rock salt burnt lime (space group Fm3̄m, #225), +1.2% [110] uniaxial strain | DFT-r2SCAN | atomic volume 14 Å³/atom [measured: unstrained CaO (Fm-3m): volume = 13.92 Å³/atom (300 K, diffraction)]